Computed values

According to DFT (PBEsol), NaCl-type lanthanum monoantimonide (ε_biax = -2% in the (001) plane) has a volume of 32.4 Å³ per atom. In the lab, unstrained LaSb (Fm-3m) shows a volume of 33.93 Å³/atom (diffraction).
At the PET-MAD-S 1.6 (machine-learned potential) level, BaCa₂Sb₂ (barium calcium antimonide) in P-3m1 shows a volume of 39.0 Å³ per atom.
At the PET-OMat-S (machine-learned potential) level, intermetallic CuNiAl₃ in P3m1 shows a volume of 14.2 Å³ per atom.
At the DFT (PBE) level, ordered Ta₀.₅Nb₀.₅C in P-6m2 shows a volume of 13.2 Å³ per atom.
According to r2SCAN meta-GGA, B2 RuGa in Pm-3m (at 4.5 GPa) has a volume of 13.2 Å³ per atom. Experiment gives RuGa (Pm-3m) at ambient pressure a volume of 13.64 Å³/atom (diffraction).
According to optB86b-vdW, TaWMoAs3 in P3m1 has a volume of 16.6 Å³ per atom.
At the MACE-MPA-0 (machine-learned potential) level, zinc-blende ZnSe (+1% uniaxial strain parallel to [111]) shows a volume of 23.9 Å³ per atom. Experiment gives unstrained ZnSe (F-43m) a volume of 22.76 Å³/atom (diffraction).
At the DFT-LDA level, half-Heusler TiPtGe shows a volume of 16.9 Å³ per atom.
At the r2SCAN meta-GGA level, ordered Sn₀.₂₅Si₀.₇₅ in Fmm2 (ε_biax = +0.5% in the (001) plane) shows a volume of 24.8 Å³ per atom.
According to DFT (PBEsol), Ag in Fm-3m (-1% biaxial strain in the (001) plane) has a volume of 16.6 Å³ per atom. In experiments on unstrained Ag (Fm-3m), the volume is 17.06 Å³/atom (diffraction).
According to PET-OMAD-S (machine-learned potential), CaAl₂Ge₂ (calcium aluminum germanide) in P-3m1 has a volume of 21.2 Å³ per atom. In the lab, it shows a volume of 21.68 Å³/atom (293 K, diffraction).
At the DFT-LDA level, TaTiC2 in P4/mmm (1 + 1 superlattice) shows a volume of 10.3 Å³ per atom.
According to DFT (PBEsol), strontiofluorite (strontium difluoride) (ε_biax = -1.6% in the (001) plane) has a volume of 15.7 Å³ per atom. In experiments on unstrained SrF2 (Fm-3m), the volume is 16.26 Å³/atom (diffraction).
At the DFT (PBEsol) level, B1 aluminium nitride shows a volume of 8.3 Å³ per atom. When AlN (P63mc) is measured, the volume is 10.43 Å³/atom (diffraction).
At the PBE+D3(BJ) level, calcium metagermanate in R-3c shows a volume of 14.6 Å³ per atom. As measured, CaGeO3 (Pnma) has a volume of 10.32 Å³/atom (diffraction).
At the PET-OMAD-S (machine-learned potential) level, ordered In₀.₂₅Al₀.₇₅As in P-43m shows a volume of 24.1 Å³ per atom.